PET-MAD-S 1.6+D3(BJ) (machine-learned potential) run on demicheleite-(I) (BiSI) (Pnma) finished: V/N = 31.0 Å³/atom; vs experimental value: volume = 29.62 Å³/atom (diffraction)
PET-OMat-S (machine-learned potential) run on Rb2TeCl3I3 (R3m) finished: V/N = 42.1 Å³/atom
r²SCAN+D3(BJ) run on Ca2P (R-3m), (0001)-plane biaxial strain: -0.5% finished: V/N = 34.0 Å³/atom
DFT-PBEsol run on Au2CdSiSe4 (I-4) finished: V/N = 24.8 Å³/atom
rev-vdW-DF2 run on GaB5N3P3 (P-6m2), at 1.5 GPa finished: V/N = 12.6 Å³/atom
PBE+D3(BJ) run on Sn2ZnO3 (Cmm2), 3 GPa finished: V/N = 15.6 Å³/atom
MACE-MPA-0 (machine-learned potential) run on Au2Sb (P4/nmm) finished: V/N = 21.5 Å³/atom
WC run on NbOSe (Cmmm) finished: V/N = 16.5 Å³/atom
DFT-PBEsol run on SrZnF4 (Cmc2_1) finished: V/N = 13.6 Å³/atom; vs experimental value: SrZnF4 (I41/a): volume = 14.42 Å³/atom (diffraction)
DFT (r2SCAN) run on hcp Nb finished: V/N = 18.5 Å³/atom; vs experimental value: Nb (Im-3m): volume = 18.56 Å³/atom (diffraction)
MACE-MPA-0 (machine-learned potential) run on Sr2ZrSnO6 (I4/m), (100)-plane biaxial strain: +1.5% finished: V/N = 14.3 Å³/atom
DFT-PBE run on GaAl2Sb3 (P3m1) finished: V/N = 30.2 Å³/atom
rigid-ion Morse (force field) run on GeSiO4 (P63), -3% biaxial strain in the (0001) plane finished: V/N = 17.9 Å³/atom
GFN1-xTB (tight binding) run on fcc Cu finished: V/N = 14.0 Å³/atom; vs experimental value: volume = 11.81 Å³/atom (diffraction)
DFT-PBE run on tetragonal BaFe2As2, under uniaxial strain of +0.8% in the [001] direction finished: V/N = 20.3 Å³/atom; vs experimental value: unstrained BaFe2As2 (I4/mmm): volume = 20.43 Å³/atom (293 K, diffraction)
rev-vdW-DF2 run on WMo3Te8 (P-6m2), -1.2% biaxial strain in the (0001) plane finished: V/N = 24.9 Å³/atom
DFT-PBEsol run on A15 Nb3In finished: V/N = 18.2 Å³/atom; vs experimental value: volume = 18.64 Å³/atom (diffraction)
r²SCAN+D3(BJ)-ATM run on Li13Sn5 (P-3m1), at 3 GPa finished: V/N = 16.2 Å³/atom; vs experimental value: Li13Sn5 (P-3m1) at ambient pressure: volume = 18.20 Å³/atom (diffraction)
DFT (LDA) run on AgCu5Sn2 (Pm), (001)-plane biaxial strain: +1% finished: V/N = 14.3 Å³/atom
SevenNet-l3i5 (machine-learned potential) run on AgIn3 (Cmmm) (remark: doubtful: it relaxed to a cell whose proportions differ from the given one's by over 8%) finished: V/N = 25.1 Å³/atom
PBE+D3(BJ) run on CuAsBr4 (C2/m), 1 GPa finished: V/N = 24.8 Å³/atom
DFT-PBEsol run on CSi4 (R3m) finished: V/N = 15.7 Å³/atom
TPSS run on cubic CdTe finished: V/N = 36.1 Å³/atom; vs experimental value: volume = 34.01 Å³/atom (diffraction)
DFT-PBE run on half-Heusler LuNiBi, (001)-plane biaxial strain: -1.5% finished: V/N = 21.6 Å³/atom